We ran DFT (PBE) on Li₄SrP₂ (R3̄m) and found that its computed band gap is 1.0 eV.
We ran HSE06@PBE on ZrSiO4 (I41/amd) and found that its computed band gap is 7.0 eV. When it is measured, the band gap is 7.1 eV (estimate from synchrotron-excited luminescence spectra).